DFT results

Crystal	Space group	Case	Method	Result
D011 NiAl3	-	-	r²SCAN	lowest energy change on exchanging the positions of two dissimilar atoms 2.29 eV
orthorhombic Gd3AlO6	Cmc2_1, orthorhombic	native O interstitial	r²SCAN	E_b of one added O atom -0.96 eV; partial atomic volume of a single added O atom 8.8 Å3; change in the cell's net magnetic moment due to a single oxygen interstitial 0.00 μB
tetragonal Cd4BeTe5	I-4, tetragonal	-	HSE06	calculated band-gap energy 1.91 eV
tetragonal ordered Mg0.2Hg0.8Te	I-4m2, tetragonal	Ag interstitial	r2SCAN+rVV10	partial atomic volume of a single added Ag atom 22.1 Å3; change in the cell's net magnetic moment due to a single silver interstitial 0.00 μB
monoclinic ordered Hf0.25Ti0.75O2	P2/c, monoclinic	Ru dopant on a Ti site	r2SCAN, against HSE06's band edges	donor ionisation energy (E_C − E_D) 2.15 eV; acceptor ionization energy 2.75 eV; distance of the deepest charge transition level from the closer band edge 2.15 eV
orthorhombic MgCoAl4	Pmma, orthorhombic	-	r²SCAN	atomic volume 16.0 Å³/atom
Ba4ZnO	Cmcm	(100) surface	r²SCAN	r2SCAN E_ads(NH3, molecular) -0.61 eV
cubic ThBi	Fm-3m, cubic	-	r2SCAN+rVV10	atomic volume 33.7 Å³/atom
HfAl2Ge	I4/mmm	(112) surface	the study of adsorption in BEEF-vdW (on RPBE's structures)	BEEF-vdW error estimate for E_ads(O) 0.40 eV
MnCo2Ga3	P4/mmm	(110) surface, no spin	r²SCAN	E_vac − E_F 4.72 eV
orthorhombic Ca3PbSe4	Pmmm, orthorhombic	-	PBEsol ΔSCF, scaled to measurement	estimated lowest 4f→5d absorption energy of Ce³⁺ 2.88 eV
Y2NiIn2Sn4	Cmmm	(151) surface, no spin	r²SCAN	surface energy per unit area 0.92 J m⁻²